First-principles data

Q: What does PBE+D3(BJ) give for a rhombohedral AlGaN2(11-20) slab (R-3m) (8.8 Å film)?
A: The ionization energy is 4.65 eV.

Q: What does PBE+D3(BJ) give for a (100)-oriented film of SiO2 (silica) (about 8 Å thick)?
A: The ionization energy is 8.61 eV.

Task: estimate the r²SCAN+D3(BJ) result for an atomically thin sheet of beta-indium monoselenide (P6_3/mmc) (1 layer).
Answer: ionization energy 6.24 eV

Task: estimate the DFT-PBEsol result for a tetragonal ZnMg3O4(110) slab (P4/mmm) (8.5 Å film).
Answer: ionization energy 4.84 eV

Task: estimate the PBE+D3(BJ) result for a trigonal In2AlGa3N6(10-10) slab (P31m) (9.9 Å film).
Answer: ionization energy 5.41 eV

Q: What does DFT-HSE06 give for an atomically thin sheet of 3R-tungsten disulfide (2 layers) (remark: doubtful)?
A: The ionization energy is 5.63 eV.
When WS2 (R3m) is measured, the ionisation energy is 5.74 eV (film, 1 layer).

Task: estimate the r²SCAN+D3(BJ) result for a neutral sulfur vacancy defect (Vac_S) (3-fold site) in a sheet of Sb4S3Te3 (20-atom cell).
Answer: ionization energy 4.93 eV

Task: estimate the DFT-r2SCAN result for an orthorhombic In2SeS(100) slab (Pmn2_1) (8.2 Å film).
Answer: ionization energy 5.98 eV